DFT results

WTiO5 (Pm, monoclinic), P = 7.5 GPa by DFT (PBEsol) -> average volume per atom 11.3 Å3/atom
tetragonal BaTiO3 (P4mm), -1% uniaxial strain along [001] by DFT (PBEsol) -> average volume per atom 12.7 Å3/atom; vs expt.: unstrained BaTiO3 (P4mm): volume = 12.86 Å³/atom (diffraction)
AgLiNa6S4 (C2/m, monoclinic) by DFT (PBEsol) -> average volume per atom 22.8 Å3/atom
RuZrSr2O6 (P4/mmm, tetragonal) by SevenNet-0 (machine-learned potential) -> average volume per atom 13.8 Å3/atom
Cu6Ni2Pt3Co (Pmm2, orthorhombic), (100)-plane biaxial strain: -2.4% by EAM (force field) -> average volume per atom 11.5 Å3/atom
TiAlPbLaO6 (F-43m, cubic), uniaxial [001] strain of +2% by DFT (PBEsol) -> average volume per atom 11.5 Å3/atom
MnCoPd3Ni3 (P-4m2) by CHGNet 0.3.0 (machine-learned potential) -> average volume per atom 13.0 Å3/atom
scandium monoselenide (F-43m, cubic) by DFT (LDA) -> average volume per atom 25.7 Å3/atom; vs expt.: ScSe (Fm-3m): volume = 20.09 Å³/atom (diffraction)